Within r²SCAN, chalcopyrite-type zinc tin antimonide (uniaxially strained by +0.8% along [110]) (remark: doubtful: the gap is so narrow that the bands may be crossed or inverted) is found to have a calculated band gap of 0.14 eV. In the lab, unstrained ZnSnSb2 (I-42d) shows a band gap of 0.4 eV.
GeMoF6 (space group R-3) was studied in HSE06, where its largest spin moment on one atom equals 1.727 μB.
Within PBEsol, WCo<sub>2</sub> intermetallic (space group Fd-3m, no. 227) (AFM stacking of FM (001) layers) is found to have a density of 14.40 g/cm³ and a mean distance to the nearest neighbour of 2.441 Å.
Within BEEF-vdW, ordered CaSi<sub>0.25</sub>Ge<sub>0.75</sub> (space group Cm, no. 8) (in the Sr<sub>4</sub>SiGe<sub>3</sub> lattice) is found to have a density of states within about 0.2 eV of the Fermi level of 0.433 states/eV per atom.
SbTeSe<sub>4</sub> (space group C2/c, no. 15) ((001)-plane biaxial strain: -0.75%) was studied in r2SCAN+D3(BJ), where its calculated band gap equals 0.00 eV.
the silver bismuth sulfide AgBi<sub>3</sub>S<sub>5</sub> (space group C2/m, no. 12) (+3% biaxial (100) strain at constant perpendicular cell length) was studied in r²SCAN, where its calculated smallest direct gap equals 0.705 eV. In experiments on unstrained AgBi3S5 (C2/m), the band gap is 0.6 eV (polycrystal, 295 K, diffuse reflectance absorption edge).
Within DD-RSH-CAM, C26H12Se8 (space group P-1) is found to have a calculated smallest direct gap of 2.964 eV.
Within rev-vdW-DF2, C<sub>6</sub>NH<sub>6</sub>Br<sub>3</sub> (space group P2<sub>1</sub>/m, no. 11) (remark: doubtful) is found to have a hole mass (harmonic mean over directions) of 2.084 m_e.
Within r²SCAN, the cobalt iridium silicide Co<sub>3</sub>Ir<sub>2</sub>Si<sub>5</sub> (space group P4/mmm, no. 123) is found to have a magnetic moment of 0.25 μB per atom.
the ruthenium nickel aluminum silicide Ru<sub>2</sub>Ni<sub>3</sub>Al<sub>3</sub>Si<sub>2</sub> (space group Amm2, no. 38) ((001)-plane biaxial strain: +1%) was studied in PET-MAD-S 1.6 (machine-learned potential), where its energy relative to the unstrained cell equals 2.714 meV/atom and its mean in-plane stress, positive in tension equals 3.472 GPa.
Within MS1, TaMnNi<sub>5</sub>Rh intermetallic (space group Pmmm, no. 47) (uniaxially strained by -1.6% along [010]) is found to have a density of states within about 0.2 eV of the Fermi level of 0.592 states/eV per atom, a spin polarisation near the Fermi level of -39.01 %, a largest spin moment on one atom of 3.777 μB, an energy relative to the unstrained cell of 2.909 meV/atom and a uniaxial stress, positive in tension of -5.011 GPa.
NbVPd10 (space group C2/m) was studied in PET-OMat-S (machine-learned potential), where its formation energy equals -0.29 eV per atom.
Pb2MgSn2S5 (space group R-3m) was studied in PBEsol, where its formation energy equals -0.66 eV per atom.
ordered Sn<sub>0.2</sub>Ge<sub>0.4</sub>Si<sub>0.4</sub> (space group Imm2, no. 44) was studied in HSE06, where its calculated band gap equals 0.60 eV.
PdFeOTe (space group Pmmn, no. 59) (all spins aligned parallel) was studied in HSE06, where its magnetic moment equals 0.98 μB per atom.
Within LDA, ZnZr4In5 (space group P4/mmm) (remark: doubtful: it includes the strain energy of another functional's geometry) is found to have a formation energy of -0.26 eV per atom.